DFT results

C₇H₈O (P2₁) / r²SCAN+D3(BJ) / reciprocal of the direction-averaged inverse hole effective mass: 2.245 m₀
Co1 Cu4 Ti1 (F4̄3m) / DFT (r2SCAN) (remark: doubtful) / net magnetic moment μ: 0.11 μB per atom
HfNiSi2 (Pmn21) / SevenNet-0 (machine-learned potential) / wavenumber of the lowest-lying optical phonon at the Brillouin zone centre (negative if imaginary): 83.77 cm^-1
Al3 Se4 (R3̄m) / optB88-vdW (remark: doubtful: it includes the strain energy of another functional's geometry) / ΔEf: -0.83 eV/atom
Cu2 Ni1 Ti1 (P2₁/m) / SCAN (remark: doubtful: it includes the strain energy of another functional's geometry) / ΔEf: -0.17 eV/atom
L12 TiPt₃, under uniaxial strain of +1% in the [001] direction / MEAM (force field) / average volume per atom: 15.4 Å³ per atom; vs experimental value: unstrained TiPt3 (Pm-3m): volume 14.80 Å³/atom (diffraction)
Hf4 S6 Se4 Zr1 (P3m1), pressurized to 0.5 GPa / HSE06+D3 / average volume per atom: 23.4 Å³ per atom
Li4 Nb1 O12 Ta3 (Im3̄m) / hybrid DFT (HSE06) / average volume per atom: 12.1 Å³ per atom
antiperovskite Ba₃SnO, biaxially strained by +3% in the (001) plane / SCAN+rVV10 / E_strained − E_unstrained: 15.17 meV per atom / average of the two in-plane principal stresses (tension taken as positive): 2.372 GPa
Ba1 Cu4 Sb2 (R3̄m) / PET-MAD-S 1.6 (machine-learned potential) / C11: 75.23 GPa / C12: 92.59 GPa / C13: 39.74 GPa / C33: 112.7 GPa / C44: -541.7 GPa
Au1 K3 Na2 O2 Te1 (P4̄m2), biaxially strained by +2% in the (001) plane / DFT-PBEsol / average volume per atom: 27.3 Å³ per atom
AuCu2Al (P4/mmm) / hybrid DFT (HSE06) / near-Fermi-level density of states (DOS, window half-width ≈ 0.2 eV): 0.236 states/eV per atom / average vF: 13.12 10⁵ m/s